Simulation summary

With rev-vdW-DF2, we obtain for a two-dimensional structure of CuO4Sn3 (#107) (thickness 1 layer) an electronic density of states near the Fermi level (within about 0.2 eV) of 0.213 states/eV per atom, a spin polarization ratio near the Fermi energy of 15.56 % and a largest single-site spin moment (m_max) of 0.276 μB.
With LDA, we obtain for B3N2P (#36) (remark: doubtful: it includes the strain energy of another functional's geometry) an energy relative to the composition-weighted average of BN and BP in their P63mc forms of 396.1 meV atom⁻¹.
With MEAM (force field), we obtain for the (010) surface of MoPt2-type VPt2 (Immm) (9.4 Å film) a surface energy γ of 2.70 J m⁻².
Calculations on a two-dimensional structure of SbSe3Sr (#148) (2-layer-thick film) with PBE+D3(BJ) yield a valence band maximum below the vacuum level of 5.96 eV.
Calculations on a (111)-oriented surface of Ag3Pt (#221) (6.9 Å thin film) with MACE-MPA-0 (machine-learned potential) yield a surface energy γ of 0.87 J m⁻².
Calculations on a Sc-on-Mg substitution (Sc_Mg) in H6Mg2Os (#225) (substitution level 1/16) with PBEsol0 yield a calculated largest eigenvalue gap in the neighborhood of the Fermi level of 4.335 eV and a calculated highest occupied to lowest unoccupied eigenvalue gap of 0.000 eV.
Calculations on GeHfMg2O6 (#146) with r2SCAN yield a cell length a of 5.136 Å and a c-axis lattice parameter of 13.81 Å.
Calculations on a P-on-Se substitution (P_Se) (next to 2 Ge and 1 Sn) in ordered Sn0.5Ge0.5Se2 (#10) (substitution level 1/16) with r2SCAN+D3(BJ) yield a cell length a of 5.923 Å, a b lattice parameter of 3.719 Å, a c-axis lattice parameter of 6.487 Å, an average of the 3 shortest interatomic distances from the doping site of 2.492 Å and a relative change in volume per atom of -3.079 %.
With PBE0, we obtain for BaHfO6PbZr (#47) a calculated energy gap of 5.37 eV.
With PBEsol, we obtain for a Br-on-S substitution (Br_S) in FeIn2S4 (iron thioindate) (#141) (substitution level 1/16) a substitutional energy of -0.11 eV.
With rev-vdW-DF2, we obtain for CuAu-ordered GaSb0.5As0.5 (#115) a volume of 27.0 A^3/atom.
With PBEsol, we obtain for a (111)-oriented surface of cubic argentous oxide (#224) (5.4 Å thin film) a mean nearest-neighbour distance of 2.045 Å, a film thickness t from the outermost nuclear positions of 4.172 Å and a separation of the closest pair of atoms of 2.017 Å.
Calculations on a Ge-on-P substitution (Ge_P) in ordered AlP0.5As0.5 (#160) (in-plane biaxial strain of +1.2%, (0001) orientation (pseudocubic {111}), 1-in-7 substitution) with HSE06 (remark: doubtful) yield a total spin moment m_s of the cell of 1 μB.
With AM05, we obtain for the neutral O vacancy (V_O) (next to 2 Sn) in Ba2O6SnZr (#123) (30-atom cell, chemical potentials of the pure elements) (remark: doubtful: it includes the strain energy of another functional's geometry) a ΔE_f of 4.09 eV.
With PBE, we obtain for a sheet of VCrCl6 a magnetic moment of 0.62 μB per atom.
Calculations on Br2ClIn4N3 (#8) with PBEsol yield a Cl–neighbour distance averaged over the 2 closest atoms of 2.561 Å and a Br–neighbour distance averaged over the 2 closest atoms of 2.843 Å.
With PBEsol, we obtain for CdP2 (cadmium diphosphide) (#98) a G_H of 28.15 GPa, a Hill-averaged Young's modulus of 72.01 GPa, an elastic stiffness c11 of 64.70 GPa, an elastic stiffness c12 of 45.87 GPa, an elastic stiffness c13 of 40.91 GPa and an elastic stiffness c33 of 115.6 GPa.
Calculations on the (001) surface of Ruddlesden-Popper Ba2SnO4 (I4/mmm) (6.6 Å film) with HSE06@PBE yield a calculated energy gap of 3.75 eV.
Calculations on the neutral S vacancy (V_S) in SSeZr (#156) (27-atom host supercell) with LDA yield a total spin moment m_s of the cell of 0.000 μB and a largest single-site spin moment (m_max) of 0.000 μB.
Calculations on Ti2ReB2 (P4/mbm) with optB88-vdW yield an electronic density of states near the Fermi level (within about 0.4 eV) of 0.297 states/eV per atom.
Calculations on a (111)-oriented surface of AgCo3 (#221) (8.5 Å thin film) with PBE yield a magnetic moment of 1.34 μB per atom.
With LDA, we obtain for a neutral N interstitial (N_i) in BN (boron nitride) (#187) (48-atom host supercell) a calculated largest eigenvalue gap in the neighborhood of the Fermi level of 3.647 eV and a calculated highest occupied to lowest unoccupied eigenvalue gap of 0.000 eV. In experiments on undoped BN (P-6m2), the optical gap is 6.04 eV (deep-UV cryogenic micro-photoluminescence of the exciton).
Calculations on a Pt-on-Ni substitution (Pt_Ni) in half-Heusler NiSiTi (substitution level 1/8) with rev-vdW-DF2 yield a calculated largest eigenvalue gap in the neighborhood of the Fermi level of 0.607 eV and a calculated highest occupied to lowest unoccupied eigenvalue gap of 0.607 eV.
With PBE, we obtain for a neutral Zr vacancy in ZrTaAlC (P-3m1) (32-atom cell) an electronic density of states near the Fermi level (within about 0.4 eV) of 0.481 states/eV per atom.
With HSE06, we obtain for a sheet of ZrSnS4 (P2/m) (1 layer) a calculated energy gap of 1.10 eV.
With PBE, we obtain for a two-dimensional structure of Ga3In3S3SeTe2 (remark: doubtful) a valence band maximum below the vacuum level of 5.56 eV.
Calculations on fluorite-type Al2Cu (Fm-3m) with PBEsol yield a cell length a of 5.729 Å, a density of 4.150 g/cc, a mean nearest-neighbour distance of 2.481 Å and a separation of the closest pair of atoms of 2.481 Å. In experiments on Al2Cu (θ, I4/mcm), the density is 4.36 g/cm³.
Calculations on a (110)-oriented surface of α-lithia (4.9 Å thin film) with PBE+D3(BJ) yield a surface energy γ of 1.63 J m⁻².
Calculations on B20 cobalt monosilicide (#198) with PBEsol yield a formation energy per atom of -0.71 eV atom⁻¹. In experiments on it, the formation enthalpy is -100.4 kJ/mol (298 K).
With SevenNet-l3i5 (machine-learned potential), we obtain for AgCuLi4Sb2 (#160) an elastic stiffness c44 of 10.76 GPa.
Calculations on a (110)-oriented surface of CsCl-type CoHf (6.7 Å thin film) with PW91 (remark: doubtful: it includes the strain energy of another functional's geometry) yield a surface energy γ of 1.88 J m⁻².
With RPBE, we obtain for a (010)-oriented surface of CN5Ta6 (#38) (13.7 Å thin film) (remark: doubtful: it includes the strain energy of another functional's geometry) a surface energy γ of 3.07 J m⁻².